| Formula | Space group | Case | experiment | Functional | Remark | Result |
|---|---|---|---|---|---|---|
| Na3LiZn2Ge2Se8 | P1 | - | - | r2SCAN | - | heat of formation -0.86 eV/atom |
| GaAl5SbAs5 | P3m1 | -4.5% (0001) biaxial strain, out-of-plane dimension fixed | - | r2SCAN | without LO-TO splitting | highest optical phonon frequency at Γ 429 cm⁻¹ |
| Ti2Ru6B | Fm-3m | - | - | rVV10 | - | theoretical VBM–CBM gap 0.00 eV |
| SrMgAu2Al2 | P-3m1 | - | - | optPBE-vdW | - | atomic volume 22.1 A^3/atom |
| BeSe | P4/nmm | -1% uniaxial strain along [100] | - | PET-OMAD-S+D3(BJ) (machine-learned potential) | - | atomic volume 16.8 A^3/atom |
| TiNbCo6 | P4/mmm | - | - | r2SCAN | doubtful | heat of formation -0.07 eV/atom |
| anatase-type zirconium oxide | - | +1.2% equibiaxial strain in (110) | unstrained ZrO2 (P21/c): volume = 11.70 Å³/atom (diffraction) | r2SCAN | - | atomic volume 14.5 A^3/atom |
| ordered Hf0.75Ti0.25P | P3m1 | - | - | PBEsol+DMFT | - | maximum long-time d-shell magnetic moment in the paramagnetic phase 0.107 Bohr magnetons; max. instantaneous d moment 1.605 Bohr magnetons; quasiparticle mass enhancement 1.064 |